Calculated properties

Within r2SCAN meta-GGA, lithium zinc cadmium nitride (Li₈ZnCdN₄) (space group #10) is found to have a volume per atom of 11 Å3/atom. Within r2SCAN meta-GGA, Cu2I4BrCl (space group Pm) is found to have a volume per atom of 32 Å3/atom. Within PET-OMAD-S (machine-learned potential), calcium ruthenium phosphide (CaRuP) (space group #129) is found to have a volume per atom of 18 Å3/atom. Within HSE06 hybrid DFT, Ga₂SbP (space group #26) is found to have a volume per atom of 24 Å3/atom. Within r2SCAN meta-GGA, Sr2SbSnP (space group P21/m) is found to have a volume per atom of 34 Å3/atom. Zn₂Sn₂BiAsSb₂ (space group #1) was studied in SG4, where its volume per atom equals 30 Å3/atom. Al5GaTe6 (space group Cm) was studied in rVV10 (remark: doubtful: it relaxed to a cell whose proportions differ from the given one's by over 8%), where its volume per atom equals 32 Å3/atom. K2NiF4-type C2S (space group #139) was studied in r2SCAN meta-GGA, where its volume per atom equals 11 Å3/atom. Measurements on Ca2SiO4 (P21/c) find a volume of 12.32 Å³/atom (diffraction). Within DFT (PBEsol), Zr3B4 (space group Immm) is found to have a volume per atom of 12 Å3/atom. Within MACE-MPA-0 (machine-learned potential), the Al-Rh-Ni-Ag compound AlRh₇Ni₆Ag₂ (space group #121) is found to have a volume per atom of 13 Å3/atom. Within DFT (PBEsol), manganese cobalt germanide (MnCo₄Ge₆) (space group #121) is found to have a volume per atom of 14 Å3/atom. cesium rubidium copper antimonide (Cs₄RbCuSb₂) (space group #166) was studied in DFT (PBEsol), where its volume per atom equals 42 Å3/atom. Sn₄GeS₅Se₅ (space group #8) was studied in rVV10, where its volume per atom equals 25 Å3/atom. platinum zinc antimonide (Pt₃ZnSb₂) (space group #63) was studied in r²SCAN+rVV10+SOC, where its volume per atom equals 19 Å3/atom. barium strontium silicide (BaSrSi₃) (space group #38) was studied in r2SCAN meta-GGA, where its volume per atom equals 26 Å3/atom. K3CrH6 (space group Fm-3m) was studied in r2SCAN meta-GGA, where its volume per atom equals 15 Å3/atom. Mg₂Cd₃Se₂Te₃ (space group #119) was studied in HSE06 hybrid DFT, where its volume per atom equals 32 Å3/atom. the Ru-Co compound Ru₂Co₅ (space group #166) was studied in r2SCAN meta-GGA, where its volume per atom equals 12 Å3/atom. Within DFT (PBEsol), RbKGa2H2 (space group Cm) is found to have a volume per atom of 22 Å3/atom. Within PET-MAD-S 1.6 (machine-learned potential), CaIn2Zn4 (space group I4/mmm) is found to have a volume per atom of 20 Å3/atom. Within r²SCAN+SOC, yttrium carbide (Y₃C) (space group #166) is found to have a volume per atom of 26 Å3/atom. Ca₄Bi₄O₈IBr₃ (space group #8) was studied in r2SCAN meta-GGA, where its volume per atom equals 20 Å3/atom. Within r2SCAN meta-GGA, Sc6Hf3TiN8 (space group Cm) is found to have a volume per atom of 13 Å3/atom. aluminium tantalate (AlTaO₄) (space group #13) was studied in MACE-MPA-0 (machine-learned potential), where its volume per atom equals 10 Å3/atom. Measurements on AlTaO4 (C2/m) find a volume of 11.73 Å³/atom (diffraction). Within MACE-MPA-0 (machine-learned potential), the Ca-Ni-Ga compound CaNi₂Ga₂ (space group #69) is found to have a volume per atom of 17 Å3/atom. Pd3Ag (space group Pm-3m) was studied in SevenNet-0 (machine-learned potential), where its volume per atom equals 16 Å3/atom. Within r2SCAN meta-GGA, the Nb-Au compound NbAu₂ (space group #65) is found to have a volume per atom of 17 Å3/atom. When NbAu2 (P6/mmm) is measured, the volume is 16.89 Å³/atom (diffraction). the Pt-Ni-Cu-Ru compound PtNi₂CuRu₄ (space group #99) was studied in SevenNet-l3i5 (machine-learned potential), where its volume per atom equals 13 Å3/atom. the Ru-Zn-Cd compound RuZn₃Cd₃ (space group #12) was studied in HSE06 hybrid DFT, where its volume per atom equals 18 Å3/atom. copper cadmium gallium sulfide (CuCdGaS₃) (space group #8) was studied in PET-OMat-S (machine-learned potential), where its volume per atom equals 21 Å3/atom. Within MACE-MPA-0 (machine-learned potential), cesium rubidium indium oxide (CsRbIn₂O₂) (space group #1) is found to have a volume per atom of 29 Å3/atom. the Y-Rh-Zn compound YRhZn (space group #189) was studied in MACE-MPA-0 (machine-learned potential), where its volume per atom equals 19 Å3/atom.